Experimentally, undoped ScNbO4 (monoclinic wolframite-type, P2/c) has a band gap of 4.8 eV (powder, UV-vis diffuse reflectance). With HSE06 hybrid DFT, we obtain for silicon at the oxygen position (next to 2 Nb and 1 Sc) in wolframite-type scandium niobate (P2/c, No. 13) (x_Si = 12.5%) a theoretical widest gap near the Fermi level of 2.135 eV and a theoretical gap between filled and empty levels of 1.512 eV.
With GGA-PBEsol, we obtain for tetragonal ZnIr2Fe (P4/mmm, No. 123) a lattice constant a of 2.714 Å and a lattice constant c of 7.113 Å.
Calculations on the (11-20) surface of Cd3Zn2S2Se3 (R3m) (8.2 Å film) with GGA-PBEsol yield a surface energy of 0.3 J/m2.
With WC, we obtain for a (010)-oriented orthorhombic InHg2CsSe4 surface (I222, No. 23) (12.6 Å thick layer) an ionization energy of 5.6 eV.
With GGA-PBEsol, we obtain for cubic PdSrSi (P213, No. 198) a volume of 23 Å³/atom.
With r2SCAN+SOC, we obtain for a neutral Sr vacancy in SrCu2Al3 (Cmcm) (24-atom cell) a density of states within about 0.4 eV of the Fermi level of 0.299 states/eV per atom.
Calculations on a film, in (110) orientation, of Ir4Mg (t_film ≈ 13 Å, surface ∥ parent {210}_cubic, outermost Ir → Cu) with HSE06 hybrid DFT yield a density of states within about 0.2 eV of the Fermi level of 0.516 states/eV per atom.
Calculations on a neutral zinc-site vacancy (site 2 of 6) in rhombohedral Zn6MgTe7 (R3m, No. 160) (42 atoms per supercell) with GGA-PBEsol yield a mean outward shift of the defect site's first shell of neighbours of -0.196 Å and a largest shift of a host atom of 0.346 Å.
Calculations on tantalum at the niobium position (3-fold site) in rhombohedral Nb4Ba5LiO15 (R-3m, No. 166) (site fraction 1/4) with r2SCAN meta-GGA (remark: doubtful) yield a substitution energy of -0.6 eV.
With GW (G0W0@r2SCAN), we obtain for a neutral selenium-site vacancy (site 7 of 7) in monoclinic Mo3WSe7Te (Pm, No. 6) (24 atoms per supercell) a theoretical widest gap near the Fermi level of 0.776 eV and a theoretical gap between filled and empty levels of 0.776 eV.
With DD-r2SCANH, we obtain for neutral hydrogen at an interstitial site in monoclinic In8Te2Se3S3 (Pm, No. 6) (32 atoms per supercell) a theoretical gap between filled and empty levels of 0.630 eV, a net spin moment of the cell of 1 μB and a largest spin moment on one atom of 0.157 μB.
Calculations on a (010)-oriented orthorhombic RuTi3 surface (Cmcm, No. 63) (17.7 Å thick layer) with HSE06 hybrid DFT yield a theoretical band gap of 0.0 eV.